According to rigid-ion Morse (force field), ordered Sr0.5Ca0.5ZrO3 [Imm2, no. 44] has a volume of 13.6 Å³/atom. At the PBEsol level, GeHfO4 [F-43m, no. 216] shows an energy of formation of -2.40 eV/atom. According to r2SCAN, corundum-type Ga2O3 (+2% axial strain along [0001] at fixed cross-section) has a mean electron mass of 0.24 m_e. In experiments on Ga2O3 (alpha (corundum, rhombohedral), R-3c), the electron mass is 0.297 m_e (film, in the basal plane, infrared ellipsometry). At the r2SCAN level, ordered CdS0.25Se0.5Te0.25 [P3m1, no. 156] shows a volume of 29.5 Å³/atom. At the PBEsol+D3(BJ) level, Hg2SeTe [R3m] (remark: doubtful: it includes the strain energy of another functional's geometry) shows an energy relative to the P-4m2 structure of 3.61 meV/atom. At the SevenNet-0 (machine-learned potential) level, In3GaN4 [P3m1] shows a volume of 15.0 Å³/atom. According to LDA, PbHf2SiO8 [P2, no. 3] (remark: doubtful) has a hole mass (harmonic mean over directions) of 1.814 m_e. According to PBE, a freestanding sheet of GeBiSbTe4 (both in-plane lattice constants changed by +1%) has an energy relative to the unstrained cell of 1.442 meV/atom and a mean in-plane stress, positive in tension of 0.978 N/m. According to LDA, Ge2As2S2Te3 [Cm] (on the lattice of Ge2Sb2S2Te3) (remark: doubtful: the gap is so narrow that the bands may be crossed or inverted) has a computed band gap of 0.11 eV. According to r2SCAN, Mg2Cd2CaZnS6 [Cm, no. 8] has a static permittivity of 7.7. At the RPBE level, AgSn [P4/mmm, no. 123] shows a density of states within about 0.2 eV of the Fermi level of 0.362 states/eV per atom and a mean Fermi velocity of 12.02 10⁵ m/s. According to revTPSS, YGa2AlN4 [Pm, no. 6] has a mean electron mass of 0.17 m_e. According to GLLB-SC, a freestanding sheet of GeBiInTe4 (both in-plane lattice constants changed by -1%) has a mean electron mass of 0.27 m_e. According to MACE-MPA-0 (machine-learned potential), ordered Mg0.5Zn0.5O [P3m1, no. 156] (P3m1-type order, 50% pairs of dissimilar atoms) has an energy relative to the P3m1 order with 33% unlike pairs of -2.955 meV/atom. According to PBE, CsScPBr [R3m, no. 160] has a volume of 30.3 Å³/atom. According to r2SCAN, ordered Zr0.25Ti0.75O2 [Immm, no. 71] has a volume of 11.0 Å³/atom.